Task: estimate the PBEsol result for K$_{2}$Ga$_{2}$IBr$_{5}$ (space group P1).
Answer: bulk modulus 13 GPa

Q: What does EAM (force field) give for CoCu$_{3}$Ni$_{4}$ (space group P4/mmm)?
A: The bulk modulus is 153 GPa.

Q: What does PET-MAD-S 1.6 (machine-learned potential) give for Li2CdGeSe3Te (space group Cm)?
A: The bulk modulus is 34 GPa.

Task: estimate the SevenNet-0 (machine-learned potential) result for TiMo$_{2}$TaSi$_{4}$ (space group Pmm2).
Answer: bulk modulus 223 GPa

Q: What does HSE06 give for CaRh3Sn2 (space group P6/mmm)?
A: The bulk modulus is 126 GPa.

Q: What does r²SCAN give for CsRbMgFeH$_{6}$ (space group P3m1)?
A: The bulk modulus is 23 GPa.

Q: What does PBEsol give for Mg$_{6}$Ir$_{2}$Ag (space group P-3m1)?
A: The bulk modulus is 86 GPa.

Q: What does PBEsol give for Ca2ScAg4Ge3 (space group P-4m2)?
A: The bulk modulus is 73 GPa.

Q: What does PBEsol give for rock-salt indium nitride (space group Fm-3m) (using the HfN cell parameters) (remark: doubtful: two programs disagree under PBEsol)?
A: The bulk modulus is 286 GPa.
Experiment gives unstrained InN (Fm-3m) a bulk modulus of 170 GPa.

Q: What does r²SCAN give for CmO$_{2}$ (space group Fm-3m)?
A: The bulk modulus is 175 GPa.

Q: What does SevenNet-0 (machine-learned potential) give for Rh$_{5}$Ni (space group Cmmm)?
A: The bulk modulus is 266 GPa.

Q: What does EAM (force field) give for Co$_{3}$Pt$_{2}$ (space group P-3m1)?
A: The bulk modulus is 217 GPa.

Task: estimate the PET-OMat-S (machine-learned potential) result for W2MoCo3 (space group Pmm2).
Answer: bulk modulus 250 GPa

Q: What does PET-OMat-S (machine-learned potential) give for Ba$_{3}$MoN$_{3}$ (space group Cmcm)?
A: The bulk modulus is 45 GPa.

Task: estimate the EAM (force field) result for Pt$_{3}$Au$_{5}$ (space group Cmmm) (remark: doubtful: it relaxed to a cell whose proportions differ from the given one's by over 8%).
Answer: bulk modulus 199 GPa

Q: What does r²SCAN give for Mg$_{3}$Zn$_{4}$Te$_{7}$ (space group Cm)?
A: The bulk modulus is 44 GPa.

Q: What does SevenNet-l3i5 (machine-learned potential) give for Ta$_{5}$WNb$_{6}$ (space group Immm)?
A: The bulk modulus is 193 GPa.

Task: estimate the PBEsol result for Rh$_{3}$Mg$_{2}$In (space group P4/mmm).
Answer: bulk modulus 141 GPa

Q: What does PET-OMat-S (machine-learned potential) give for Fe2NiPb (space group P4/mmm)?
A: The bulk modulus is 108 GPa.

Task: estimate the PBEsol result for V$_{2}$Ir (space group I4/mmm).
Answer: bulk modulus 266 GPa

Q: What does PET-OMAD-S (machine-learned potential) give for Hf$_{3}$TaBi$_{2}$As$_{2}$ (space group P3m1)?
A: The bulk modulus is 114 GPa.

Task: estimate the r²SCAN result for ordered Mg$_{0.5}$Cd$_{0.5}$Se (space group P-4m2).
Answer: bulk modulus 50 GPa

Task: estimate the MACE-MPA-0+D3(BJ) (machine-learned potential) result for Ba2Pd2SeS3 (space group Ima2).
Answer: bulk modulus 46 GPa

Task: estimate the SevenNet-0 (machine-learned potential) result for TaPd (space group R-3m).
Answer: bulk modulus 213 GPa